rhombohedral PbSi$_{4}$CGe$_{4}$ (space group R3m)
functional: GFN1-xTB (tight binding)
mean density of states in a window of roughly ±0.2 eV centred on E$_{F}$: 0.325 states/eV per atom

monoclinic CuLaSTe (space group P2$_{1}$/c)
functional: GGA-PBEsol
average volume per atom: 22.6 Å³ per atom
measured: volume 23.46 Å³/atom (153 K, diffraction)

orthorhombic W$_{7}$TaN$_{8}$ (space group Fmm2)
functional: GGA-PBEsol
density ρ: 16.13 g/cm^3
mean nearest-neighbour (NN) spacing: 2.183 Å
cell length a: 5.713 Å
unit-cell parameter b: 11.51 Å
lattice parameter c: 9.890 Å
mean distance between the tungsten site and the 6 closest atoms: 2.188 Å

tetragonal Ni$_{4}$CoSi$_{10}$ (space group I4/m), under biaxial strain of +2% in the (001) plane
functional: LAK
computed band gap: 0.00 eV